Computed values

r²SCAN gives TiSiC<sub>2</sub> in P3m1 (remark: doubtful) a mean electron mass of 0.95 electron masses.
r²SCAN gives La3Ru4Fe4B6 in Fmm2 a density of states within about 0.4 eV of the Fermi level of 0.557 states/eV per atom, a spin polarisation near the Fermi level of -16.72 % and a largest spin moment on one atom of 1.975 μB.
mBJ gives Mg2HgO3 in Immm a hole mass (harmonic mean over directions) of 1.387 m_e.
LDA predicts that rock-salt CrN in Fm-3m (remark: not the ground state) has a density of states within about 0.2 eV of the Fermi level of 0.842 states/eV per atom, a mean Fermi velocity of 3.465 10⁵ m/s, a spin polarisation near the Fermi level of 15.43 %, a shear modulus (Hill average) of 117.2 GPa, a Young's modulus (Hill average) of 315.6 GPa and an elastic constant C11 of 653.0 GPa. When it is measured, the Young's modulus is 400 GPa (B1-NaCl). When CrN (Fm-3m) is measured, the C11 is 540 GPa (film, X-ray diffraction strain analysis of a polycrystalline coating).
PBE predicts that SnTl<sub>2</sub>Cl<sub>6</sub> in Fm-3m (+0.8% equibiaxial strain in (110)) has an energy relative to the unstrained cell of 0.241 meV/atom and a mean in-plane stress, positive in tension of 0.166 GPa.
PET-OMat-S (machine-learned potential) gives Sn<sub>2</sub>K<sub>2</sub>Se<sub>5</sub> in C2/c a volume of 31.9 Å³ per atom.
EAM (force field) predicts that AlCuAg in C2/m (+1.5% equibiaxial strain in (001)) (remark: doubtful: it relaxed to a cell whose proportions differ from the given one's by over 8%) has an energy relative to the unstrained cell of 2.695 meV/atom and a mean in-plane stress, positive in tension of 1.829 GPa.
mBJ gives Ti<sub>2</sub>HfPb<sub>3</sub>O<sub>9</sub> in Cmmm (remark: doubtful) a mean electron mass of 1.20 electron masses.